Simulation summary

rhombohedral ordered Sn1.5Ge1.5N4 in R-3m; DFT (PBEsol); calculated smallest direct gap 0.173 eV
Sr2RuSnO6 in P4/mcc; MACE-MPA-0 (machine-learned potential); highest zone-centre vibration of the computed cell 726.4 cm⁻¹; energy relative to the I4/m order -4.509 meV/atom
Sr2ZrRuO6 in P4/mmm; DFT (PBEsol); formation energy -2.63 eV/atom
zinc blende GaP in F-43m, constrained to the AlP lattice; DFT (PBEsol); static dielectric constant 12.9; vs experimental value: unstrained GaP (F-43m): static permittivity 10.75
tetragonal NiFeMn2 in P4/mmm, (100) in-plane biaxial strain of +1%; DFT (PBEsol) (remark: doubtful); lattice constant c 3.532 Å; density 9.007 g/cm³; mean distance to the nearest neighbour 2.420 Å; shortest distance from Mn to its first shell of neighbours 2.420 Å; longest distance from Mn to its first shell of neighbours 2.471 Å; strain normal to the (100) plane -1.016 %
monoclinic IrRuNa4O6 in C2, +1% uniaxial deformation along [100]; DFT (PBEsol); net magnetic moment 0.25 μB/atom
tetragonal CrNaN2 in I-42d, (001) in-plane biaxial strain of -1.6%; DFT (PBE); lattice constant a 5.037 Å; lattice constant c 8.415 Å; density 3.205 g/cm³; mean distance to the nearest neighbour 1.948 Å; shortest distance from Cr to its first shell of neighbours 1.775 Å; longest distance from Cr to its first shell of neighbours 1.775 Å
monoclinic Al2GaInAsSb3 in Pm, +2% uniaxial deformation along [010]; r2SCAN meta-GGA; energy relative to the unstrained cell 2.924 meV/atom; uniaxial stress, positive in tension 1.607 GPa
trigonal K3S2O in P3; DFT (PBE); mean electron effective mass 0.48 m_e
monoclinic ordered Mg0.75Zn0.25S in Cm; PET-OMAD-S (machine-learned potential); formation energy -1.26 eV/atom
monoclinic Pb7S5Te2 in C2/m, +1.5% uniaxial deformation along [010]; DFT (PBEsol); lattice constant a 14.11 Å; lattice constant b 4.353 Å; lattice constant c 12.80 Å; density 7.928 g/cm³; mean distance to the nearest neighbour 2.967 Å; shortest distance from S to its first shell of neighbours 2.912 Å
pre-perovskite PbTiO3 in I4/m, +2% uniaxial strain along [110]; DFT (PBE); hole mass (harmonic mean over directions) 1.204 m_e; energy relative to the unstrained cell 1.027 meV/atom; uniaxial stress, positive in tension 1.284 GPa
rhombohedral ordered Ge0.2Si0.8 in R3m; DFT (PBEsol); mean electron effective mass 0.27 m_e
Sn3PbO4, 2D sheet; DFT-LDA (remark: doubtful); electron affinity 2.47 eV
monoclinic AlGaIn2O6 in Cm, (001) in-plane biaxial strain of +2%; DFT (PBE); volume 12.6 Å³/atom
Na2ZnSiO4 in Pc, +1.2% biaxial strain in the (001) plane; DFT (PBE); volume 13.2 Å³/atom; vs experimental value: unstrained Na2ZnSiO4 (Pc): volume 12.51 Å³/atom (diffraction)
tetragonal RuTiSr2O6 in I4/m, (001) in-plane biaxial strain of +0.8%; SevenNet-0 (machine-learned potential); energy relative to the unstrained cell 1.122 meV/atom; mean in-plane stress, positive in tension 1.800 GPa
monoclinic ordered Ga0.5Sc0.5N in Cm; PET-OMAD-S (machine-learned potential); formation energy -1.15 eV/atom
orthorhombic MoW2Ta in Pmmm; EAM (force field); volume 16.3 Å³/atom
rock-salt ScN in Fm-3m; DFT (PBE); longitudinal speed of sound in a polycrystal 9.773 km/s; transverse speed of sound in a polycrystal 6.042 km/s; elastic Debye temperature 878.2 K; vs experimental value: Debye temperature 721 K
Al2PAs in R3m, -0.5% biaxial strain in the (0001) plane; SevenNet-l3i5 (machine-learned potential); energy relative to the unstrained cell 0.608 meV/atom; mean in-plane stress, positive in tension -0.866 GPa
monoclinic TaNSe in P21/c; r2SCAN meta-GGA; mean distance from the Se site to its 3 nearest neighbours 2.675 Å
trigonal Mo2W2Se7Te in P3m1; vdW-DF-C09; mean electron effective mass 0.82 m_e
tetragonal ZrSrO3 in I4/mcm; SevenNet-0+D3(BJ) (machine-learned potential); formation energy -3.35 eV/atom; vs experimental value: ZrSrO3 (Pnma): formation enthalpy -1767.3 kJ/mol (298 K)
orthorhombic Mn3CaSr2O9 in Fmm2; r2SCAN meta-GGA; largest spin moment on one atom 2.850 μB
rhombohedral AlY2Sc2N5 in R3m, (0001) in-plane biaxial strain of +2.25%; DFT (PBE); energy relative to the unstrained cell 15.28 meV/atom; mean in-plane stress, positive in tension 8.591 GPa
WSnSe4 in P-6m2, +1.2% biaxial strain in the (0001) plane; rev-vdW-DF2; strain normal to the (0001) plane -1.364 %
tetragonal AlYN2 in P4/mmm; PBE+D2; calculated smallest direct gap 0.333 eV
PbSiS3 in R3c; HSE06 hybrid DFT; calculated smallest direct gap 2.105 eV
orthorhombic ordered Ta0.5Nb0.5P in Imm2, +4.5% axial strain along [010] at fixed cross-section; HSE06 hybrid DFT; calculated band gap 0.00 eV
CaZrMoO6 in P312; DFT (PBEsol); volume 13.3 Å³/atom
tetragonal NbSiAs in P4/nmm; PET-OMAD-S (machine-learned potential); volume 15.9 Å³/atom; vs experimental value: volume 16.04 Å³/atom (diffraction)